Simulation summary

1. epsilon-tantalum mononitride in P-62m: r²SCAN volume 11 Å^3/atom [measured: volume 11.34 Å³/atom (diffraction)]
2. triclinic Na4AlGa3O8 in P1: MACE-MPA-0 (machine-learned potential) ΔHf -2.2 eV atom⁻¹
3. tetragonal Rb2CsNbO4 in I-42m: SevenNet-0+D3(BJ) (machine-learned potential) ΔHf -2.2 eV atom⁻¹
4. tetragonal EuLiTeF in P4/nmm: SevenNet-l3i5 (machine-learned potential) single-crystal elastic constant C44 20.50 GPa, Poisson's ratio from the Hill-averaged bulk and shear moduli 0.274, longitudinal wave velocity of the polycrystalline aggregate 3.415 km s⁻¹, isotropic aggregate VS 1.906 km s⁻¹, ΘD (elastic) 224.9 K
5. α-CF4 in C2/c, at 4 GPa: HSE06+D3 theoretical density 2.787 g/cm3, average nearest-neighbor distance 1.322 angstrom, distance from carbon to the closest atom in its first coordination shell 1.322 angstrom, distance from C to its farthest first-shell neighbor 1.322 angstrom
6. tetragonal CrC (chromium monocarbide) in I41/amd, on the lattice of CrB: PBEsol (remark: doubtful: a control may not isolate what it is meant to, or may not be quite as described) average nearest-neighbor distance 1.908 angstrom, average distance from the C site to its 2 nearest neighbors 1.979 angstrom
7. cubic Sc3TiO in Pm-3m: HSE06 (remark: not the ground state) volume 18 Å^3/atom
8. L12 TiCo3 in Pm-3m, +1.5% biaxial strain in the (110) plane: r²SCAN (remark: doubtful) volume 12 Å^3/atom [measured: unstrained TiCo3 (Pm-3m): volume 11.38 Å³/atom (diffraction)]
9. cotunnite hafnia in Pnma, +1.5% biaxial strain in the (001) plane: r²SCAN theoretical minimum direct energy gap 3.987 eV [measured: unstrained HfO2 (phase not stated): smallest direct gap 5.9 eV]
10. trigonal SrCoGaO6 in P-31c: r²SCAN (remark: doubtful: two programs disagree under PBEsol) magnetic moment per atom 0.4 μB per atom
11. orthorhombic CdMg2SSe2 in Imm2: PBEsol volume 26 Å^3/atom
12. rhombohedral Ti3Se5Te in R3, on the lattice of Hf3Se5Te: N12 density of states N(E) averaged over approximately EF ± 0.2 eV 0.456 states/eV per atom
13. trigonal TaNb6WC4 in P3m1, -1% biaxial strain in the (0001) plane: r2SCAN+SOC density of states N(E) averaged over approximately EF ± 0.4 eV 0.369 states/eV per atom
14. tetragonal Zn2GeSiN4 in I-4: PBEsol electron effective mass m* 0.25 m₀
15. orthorhombic PbZn3Se3Te in Pmm2, on the lattice of PbCd3Se3Te: TM theoretical minimum direct energy gap 1.478 eV
16. trigonal Ga7AlS8 in P3m1, +2% biaxial strain in the (0001) plane, other dimensions held: HSE06+D3 theoretical band gap Eg 2.2 eV